First-principles data

Crystal	Space group	System	measured	Theory	Remark	Result
Au6Mo3Pt6W	I4mm	-	-	PBE	-	theoretical E_g 0.00 eV
CGe4Si3 (010) surface	Cm	7.5 Å thin film	-	SCAN	doubtful: it includes the strain energy of another functional's geometry	surface energy γ 1.01 J/m²
skutterudite CoAs3	Im-3	neutral As-on-Co antisite, 32-atom cell, Co-rich	-	PBE	-	defect formation energy 3.64 eV
MgZnO2	P4/mmm	(110) surface, 8.5 Å film	MgZnO2 (alloy, P63mc): band gap 4.5 eV (film)	r2SCAN	-	theoretical lowest direct band-gap energy E_dir 3.361 eV
diamond cubic Si (111) surface	Fd-3m	hydrogen-terminated film, 18.9 Å thick	-	AM05	-	conduction band minimum below the vacuum level 3.83 eV
SSeZn2 (010) surface	Cm	5.8 Å thin film	-	PBEsol	-	surface energy γ 0.49 J/m²
GeIn2Te4	-	Cl_Te (6-fold site) in a sheet, 6.25% Cl substitution	-	r2SCAN	doubtful: the average over energy may be far from the value at the Fermi level itself, and can even change the other way	density of states within about 0.4 eV of the Fermi energy 0.213 states/eV per atom
AlAsInP	Pmn21	-	-	PBE	-	E_form -0.38 eV atom⁻¹